Calculated properties

| Compound | Space group | Case | Functional | Remark | Result | measured |
|---|---|---|---|---|---|---|
| InAlO3 | R3c | - | optB88-vdW | - | theoretical min. direct gap 2.561 eV | - |
| Cs2CdF4 | I4/mmm | cell parameters taken from Cs2MnF4 | HSEsol | - | theoretical band gap 5.93 eV | - |
| Be6CdHgSe8 | F-43m | - | MACE-MPA-0 (machine-learned potential) | - | bulk modulus 68 GPa | - |
| Co3Al3Si | R-3m | - | PBEsol | - | wavenumber of the lowest-lying optical phonon at the Brillouin zone centre (negative if imaginary) 82.57 cm^-1 | - |
| hexagonal tantalum diboride | - | - | r2SCAN | - | density of states N(E) averaged over approximately EF ± 0.2 eV 0.321 states/eV per atom; mean Fermi speed 9.094 10⁵ m/s; Hill-averaged shear modulus GH 203.3 GPa; modulus of elasticity (Hill average) 502.3 GPa; stiffness matrix element C11 616.6 GPa; stiffness matrix element C12 161.5 GPa | shear modulus 228 GPa (powder), Young's modulus 550 GPa |
| Zr3Co4Ge2Si2 | Immm | - | r2SCAN+rVV10 | - | density of states N(E) averaged over approximately EF ± 0.4 eV 0.628 states/eV per atom | - |
| Hf4ZrS8Te2 | P3m1 | - | HSE03 | - | theoretical band gap 0.00 eV | - |
| Zr6Co4AgAu | I4/mmm | +1% [001] uniaxial strain | EAM (force field) | - | volume 17.7 Å^3/atom | - |
| Cd3Hg2STe4 | R3m | - | HISS | - | theoretical band gap 0.95 eV | - |
| MgZn3Se4 | P-4m2 | on the lattice of CdZn3Se4 | PBEsol | - | Hill-averaged shear modulus GH 23.94 GPa; modulus of elasticity (Hill average) 62.74 GPa; stiffness matrix element C11 95.61 GPa; stiffness matrix element C12 25.36 GPa; stiffness matrix element C13 44.67 GPa | - |
| InSnCu2 | P-3m1 | 25% unlike-species pairs, P-3m1 ordering | PET-OMat-S (machine-learned potential) | - | volume 19.4 Å^3/atom | - |
| Ti2Fe2Ir2SnAl | P-4m2 | -3% [110] uniaxial strain | PBEsol+SOC | - | density of states N(E) averaged over approximately EF ± 0.2 eV 0.346 states/eV per atom; largest on-site spin moment 0.590 Bohr magnetons; maximum absolute site-resolved orbital moment m_orb 0.006 Bohr magnetons | - |
| TiNb3Co7Cu | R3m | -3% uniaxial strain along [11-20] | r2SCAN | - | lattice parameter a 4.735 Å; unit-cell edge length c 23.20 Å; D_calc 9.062 g/cc; average nearest-neighbor distance 2.417 Å; minimum first-shell coordination distance d_min of Ti 2.630 Å; d_max from Ti to its first coordination shell 2.893 Å | - |
| Ru2RhNiAl4 | P4mm | - | PBEsol | - | bulk modulus 203 GPa | - |
| Cu2ZnO4 | I4_1/a | under biaxial strain of +1.2% in the (001) plane | PBEsol | - | elastic strain energy 1.957 meV atom⁻¹; half-trace of the in-plane stress tensor (compression negative) 2.890 GPa | - |
| Pt2Cu2Mn | R-3m | - | PET-OMat-S (machine-learned potential) | not the ground state | bulk modulus 160 GPa | - |
| SrCu4Sb4 | I4/m | - | r2SCAN | doubtful: it includes the strain energy of another functional's geometry | formation energy -0.07 eV/atom | - |
| Ce3Ni2B2N3 | I4/mmm | under biaxial strain of +0.5% in the (001) plane | PBEsol | - | volume 12.6 Å^3/atom | unstrained Ce3Ni2B2N3 (I4/mmm): volume 13.01 Å³/atom (diffraction) |
| Ag2ZnGeS2Se2 | Fmm2 | cell parameters taken from Ag2CdGeS2Se2 | evGW0@r2SCAN | - | theoretical band gap 0.88 eV | - |
| BaPbGe2O6 | Fm-3m | - | PBEsol | - | longitudinal sound speed in the polycrystalline material 6.211 km/s; transverse elastic wave velocity in the polycrystal 3.701 km/s; θD from the mean sound velocity 537.4 K | - |
| GdY3Sc4O12 | Pm | - | r2SCAN | - | mh* (harmonic average over directions) 1.015 m_e; largest on-site spin moment 6.915 Bohr magnetons | - |
| ZrScB4 | P6/mmm | - | LAK | doubtful: it includes the strain energy of another functional's geometry | formation energy -0.94 eV/atom | - |
| MgScNO | Pbcm | - | PBEsol | - | formation energy -2.32 eV/atom | - |
| MnC18N5H16O4 | P-1 | +1.5% [001] uniaxial strain | r2SCAN+rVV10 | - | electron band mass 2.72 m_e | - |
| Ti3Si4C7 | R3m | at 4.5 GPa | BEEF-vdW | - | volume 11.4 Å^3/atom | - |
| Cr5Pb | Cmmm | - | r2SCAN | - | formation energy 0.69 eV/atom | - |
| WTi2Si2C5 | R3m | pressure: 2.5 GPa | TM | - | theoretical band gap 0.00 eV | - |
| PdNi5 | P-62m | on the lattice of MnNi5 | PBEsol+SOC | - | theoretical band gap 0.00 eV | - |
| strontium stannate | Imma | +2.4% [010] uniaxial strain | HSE06 | - | electron band mass 0.31 m_e | - |
| face-centered cubic platinum | - | - | r2SCAN | - | bulk modulus 274 GPa | bulk modulus 279 GPa |
| BeCd4S5 | R3m | - | PET-OMat-S (machine-learned potential) | - | stiffness matrix element C44 17.02 GPa; Poisson's ratio (Voigt–Reuss–Hill average) 0.386; longitudinal sound speed in the polycrystalline material 4.185 km/s; transverse elastic wave velocity in the polycrystal 1.803 km/s; θD from the mean sound velocity 210.9 K | - |
| Sn2MgO3 | Pmn2_1 | - | LDA | - | mh* (harmonic average over directions) 0.467 m_e | - |